Calculations on Li6NiCl8 [Fm-3m] with MACE-MPA-0 (machine-learned potential) yield a volume of 18.2 Å3/atom. With PET-OMat-S (machine-learned potential), we obtain for tetragonal SmRh₂InBi [I4mm] a volume of 23.0 Å3/atom. With PBE, we obtain for orthorhombic GeC₂O₆ [C222] a volume of 10.7 Å3/atom. Calculations on monoclinic AlB₄P₅ [Cm] with GFN1-xTB (tight binding) yield a volume of 13.7 Å3/atom. With CHGNet 0.3.0 (machine-learned potential), we obtain for orthorhombic CuLuF₄ [Cmmm] (pressurized to 1 GPa) a volume of 15.3 Å3/atom. Calculations on Sn8STe7 [Pmmm] with PET-OMAD-S (machine-learned potential) yield a volume of 30.1 Å3/atom. Calculations on orthorhombic NiGe₂ [Cmce] (biaxially strained by -2% in the (001) plane) with vdW-DF-cx yield a volume of 14.7 Å3/atom. With PBEsol, we obtain for orthorhombic Ag₂CuSn [Pmn2₁] (pressurized to 4 GPa) a volume of 16.2 Å3/atom. With PET-OMat-S+D3(BJ) (machine-learned potential), we obtain for rhombohedral Li₂TaNbO₆ [R3] (-0.8% strain applied along the [0001] axis) a volume of 10.6 Å3/atom. In the lab, unstrained ZrN (Fm-3m) shows a volume of 11.99 Å³/atom (diffraction). Calculations on rock-salt ZrN [Fm-3m] (+1.6% biaxial strain in the (001) plane) with PET-OMAD-S (machine-learned potential) yield a volume of 12.1 Å3/atom. In the lab, unstrained BaTiO3 (Pm-3m) shows a volume of 12.89 Å³/atom (diffraction). With r²SCAN, we obtain for cubic BaTiO₃ (biaxially strained by +1.6% in the (001) plane) a volume of 13.0 Å3/atom. With CHGNet 0.3.0 (machine-learned potential), we obtain for trigonal ordered In₀.₇₅Ga₀.₂₅N [P3m1] (biaxially strained by +1.2% in the (101̄0) plane) a volume of 15.1 Å3/atom. In experiments on SrZn2Sb2 (P-3m1) at ambient pressure, the volume is 27.06 Å³/atom (diffraction). Calculations on SrZn2Sb2 [P-3m1] (at 1 GPa) with PBEsol yield a volume of 25.9 Å3/atom. As measured, Ir (Fm-3m) has a volume of 14.15 Å³/atom (diffraction). With PBE, we obtain for bcc Ir a volume of 15.1 Å3/atom. Calculations on tetragonal Na₂SrSiS₄ [P4̄2₁m] with PET-MAD-S 1.6 (machine-learned potential) yield a volume of 27.4 Å3/atom. With r2SCAN+D3(BJ), we obtain for orthorhombic Mo₃ReS₈ [Pmm2] (biaxially strained by +0.8% in the (010) plane) a volume of 18.0 Å3/atom.